hybrid DFT (HSE06) run on CoKO2 (Cmme), lead substitutional on cobalt, on 1 of 8 sublattice sites finished: calculated largest eigenvalue gap in the neighborhood of the Fermi level = 1.511 eV, calculated E_gap (HOMO-LUMO) = 1.511 eV, cell spin magnetic moment = 3 μB, largest on-site spin moment = 2.767 μB
DFT (r2SCAN) run on SrH2 (Fm-3m) finished: calculated largest eigenvalue gap in the neighborhood of the Fermi level = 1.206 eV, calculated E_gap (HOMO-LUMO) = 1.206 eV
HSE06@PBE run on Be2RbBO3F2 (R32), neutral fluorine-site vacancy, calculated in a cell of 36 atoms finished: calculated largest eigenvalue gap in the neighborhood of the Fermi level = 5.661 eV, calculated E_gap (HOMO-LUMO) = 1.406 eV, cell spin magnetic moment = 1 μB, largest on-site spin moment = 0.067 μB; vs measured: undoped Be2RbBO3F2 (R32): optical gap = 8.18 eV (UV absorption edge)
HSE06@PBE run on MgGaInO4 (R3m), neutral native oxygen interstitial, calculated in a cell of 28 atoms finished: calculated largest eigenvalue gap in the neighborhood of the Fermi level = 3.238 eV, calculated E_gap (HOMO-LUMO) = 3.238 eV
DFT-PBEsol run on CaCdSi2O6 (C2/c) finished: calculated largest eigenvalue gap in the neighborhood of the Fermi level = 3.528 eV, calculated E_gap (HOMO-LUMO) = 3.528 eV
PBE+D3(BJ) run on ordered MoS0.25Se1.75 (P3m1), arsenic substitutional on selenium (site 4 of 7), on 1 of 21 sublattice sites finished: calculated largest eigenvalue gap in the neighborhood of the Fermi level = 0.310 eV, calculated E_gap (HOMO-LUMO) = 0.000 eV
DFT (r2SCAN) run on Zn6SSe5 (P3m1) finished: calculated largest eigenvalue gap in the neighborhood of the Fermi level = 2.007 eV, calculated E_gap (HOMO-LUMO) = 2.007 eV
hybrid DFT (HSE06) run on Ga2ZnSe4 (I-4), indium substitutional on zinc, 1-in-5 doping, with +3% equibiaxial strain parallel to (001) finished: calculated largest eigenvalue gap in the neighborhood of the Fermi level = 1.671 eV, calculated E_gap (HOMO-LUMO) = 0.000 eV, largest on-site spin moment = 0.113 μB; vs measured: undoped Ga2ZnSe4 (defect chalcopyrite, I-4): band gap = 2.2 eV (298 K, approximate)
DFT-PBEsol run on M'-type TaYO4 finished: calculated largest eigenvalue gap in the neighborhood of the Fermi level = 4.015 eV, calculated E_gap (HOMO-LUMO) = 4.015 eV; vs measured: optical gap = 5.1 eV (at an unstated temperature, from absorption and luminescence, on a powder)
WC run on NaH3SO5 (Cc), nitrogen substitutional on oxygen (site 5 of 5), 5% N doping finished: calculated largest eigenvalue gap in the neighborhood of the Fermi level = 3.367 eV, calculated E_gap (HOMO-LUMO) = 2.077 eV
DFT-PBEsol run on Ga2Al3InAs6 (P3m1), carbon substitutional on arsenic (site 2 of 6), 4.17% C doping (remark: doubtful: the moment doesn't fit the electron count, so bands are partly filled on this k-mesh) finished: calculated largest eigenvalue gap in the neighborhood of the Fermi level = 0.513 eV, calculated E_gap (HOMO-LUMO) = 0.000 eV
DFT-PBEsol run on Ge2SnSiO8 (P1), neutral O vacancy (site 7 of 8), 36-atom cell finished: calculated largest eigenvalue gap in the neighborhood of the Fermi level = 3.002 eV, calculated E_gap (HOMO-LUMO) = 3.002 eV
DFT-PBEsol run on ordered Ge0.25Si0.75 (P3m1) finished: calculated largest eigenvalue gap in the neighborhood of the Fermi level = 0.266 eV, calculated E_gap (HOMO-LUMO) = 0.266 eV
PBEsol0 run on ordered SnS1.5Se0.5 (Ima2), iron substitutional on tin (next to 5 S and 1 Se), on 1 of 8 sublattice sites finished: calculated largest eigenvalue gap in the neighborhood of the Fermi level = 1.711 eV, calculated E_gap (HOMO-LUMO) = 1.711 eV, cell spin magnetic moment = 2 μB, largest on-site spin moment = 2.493 μB
DFT (r2SCAN) run on ordered Sn0.5GeSi1.5N4 (Pm), aluminum substitutional on germanium (site 1 of 2), on 1 of 4 sublattice sites finished: calculated largest eigenvalue gap in the neighborhood of the Fermi level = 3.080 eV, calculated E_gap (HOMO-LUMO) = 0.000 eV
r²SCAN+rVV10 run on HfSe2, free-standing 2D crystal, biaxially strained in-plane by -0.8% finished: calculated largest eigenvalue gap in the neighborhood of the Fermi level = 0.690 eV, calculated E_gap (HOMO-LUMO) = 0.690 eV
DFT (r2SCAN) run on ordered Cs0.75Rb0.25Br0.5I0.5 (R-3m) finished: calculated largest eigenvalue gap in the neighborhood of the Fermi level = 4.488 eV, calculated E_gap (HOMO-LUMO) = 4.488 eV
DFT (r2SCAN) run on Cd5ZnS3Se3 (P3m1) finished: calculated largest eigenvalue gap in the neighborhood of the Fermi level = 1.100 eV, calculated E_gap (HOMO-LUMO) = 1.100 eV
hybrid DFT (HSE06) run on ordered Mg0.5Zn0.5O (P3m1), neutral oxygen-site vacancy (next to 4 Zn), calculated in a cell of 32 atoms finished: calculated largest eigenvalue gap in the neighborhood of the Fermi level = 3.130 eV, calculated E_gap (HOMO-LUMO) = 3.130 eV; vs measured: Mg0.5Zn0.5O (alloy): band gap = 4.5 eV (film, metastable solid solution)
rev-vdW-DF2 run on TiLaNO2 (I212121) finished: calculated largest eigenvalue gap in the neighborhood of the Fermi level = 1.298 eV, calculated E_gap (HOMO-LUMO) = 1.298 eV
hybrid DFT (HSE06) run on TaScO4 (I-4m2), fluorine substitutional on oxygen (next to 1 Sc and 2 Ta), 12.5% F doping (remark: doubtful: the moment doesn't fit the electron count, so bands are partly filled on this k-mesh) finished: calculated largest eigenvalue gap in the neighborhood of the Fermi level = 3.519 eV, calculated E_gap (HOMO-LUMO) = 0.000 eV, cell spin magnetic moment = 0.770 μB, largest on-site spin moment = 0.310 μB
HSE03 run on Al5InN6 (R3) finished: calculated largest eigenvalue gap in the neighborhood of the Fermi level = 4.017 eV, calculated E_gap (HOMO-LUMO) = 4.017 eV
hybrid DFT (HSE06) run on AgSbO3 (Fd-3m), P substituting for Sb, 1 in 8 finished: calculated largest eigenvalue gap in the neighborhood of the Fermi level = 1.805 eV, calculated E_gap (HOMO-LUMO) = 1.805 eV; vs measured: undoped AgSbO3 (Fd-3m): band gap = 2.3 eV (powder, spectroscopic ellipsometry)
DFT-PBEsol run on Sc3InN4 (P4/mmm), neutral N vacancy (next to 6 Sc), 32-atom cell finished: calculated largest eigenvalue gap in the neighborhood of the Fermi level = 0.468 eV, calculated E_gap (HOMO-LUMO) = 0.000 eV
DFT (r2SCAN) run on Zn2SeTe (R3m), In substituting for Zn (next to 1 Se and 3 Te), 1 in 14 finished: calculated largest eigenvalue gap in the neighborhood of the Fermi level = 0.985 eV, calculated E_gap (HOMO-LUMO) = 0.000 eV; vs measured: undoped ZnSe0.5Te0.5 (alloy, F-43m): band gap = 2.3 eV
r²SCAN+D3(BJ)-ATM run on MgSb2O6 (P42/mnm), fluorine substitutional on oxygen (site 1 of 2), on 1 of 24 sublattice sites finished: calculated largest eigenvalue gap in the neighborhood of the Fermi level = 1.788 eV, calculated E_gap (HOMO-LUMO) = 0.000 eV; vs measured: undoped MgSb2O6 (P42/mnm): optical gap = 4.05 eV (the middle of three measurements from 3.86 to 4.3 eV, at an unstated temperature)
HSE06@PBE run on InGaSe2 (P-6m2) finished: calculated largest eigenvalue gap in the neighborhood of the Fermi level = 1.062 eV, calculated E_gap (HOMO-LUMO) = 1.062 eV
DFT (r2SCAN) run on HfSiC2 (R3m), neutral C vacancy (next to 3 Hf and 1 Si), 28-atom cell finished: calculated largest eigenvalue gap in the neighborhood of the Fermi level = 0.561 eV, calculated E_gap (HOMO-LUMO) = 0.488 eV
PBE0 run on RbNaH2O2 (Pm), under +1% of biaxial strain in the (001) plane (on the ordered crystal's own axes) finished: calculated largest eigenvalue gap in the neighborhood of the Fermi level = 4.860 eV, calculated E_gap (HOMO-LUMO) = 4.860 eV
DFT (LDA) run on monoclinic HfO2 finished: calculated largest eigenvalue gap in the neighborhood of the Fermi level = 3.905 eV, calculated E_gap (HOMO-LUMO) = 3.905 eV; vs measured: band gap = 5.8 eV (monoclinic)
HSE06@PBE run on RbCaF3 (Pm-3m), K substituting for Rb, 1 in 7 finished: calculated largest eigenvalue gap in the neighborhood of the Fermi level = 8.667 eV, calculated E_gap (HOMO-LUMO) = 8.667 eV; vs measured: undoped RbCaF3 (perovskite, Pm-3m): band gap = 10.8 eV (impurity luminescence excitation spectrum)
DFT-PBEsol run on 2H delafossite AlAuO2 finished: calculated largest eigenvalue gap in the neighborhood of the Fermi level = 0.727 eV, calculated E_gap (HOMO-LUMO) = 0.727 eV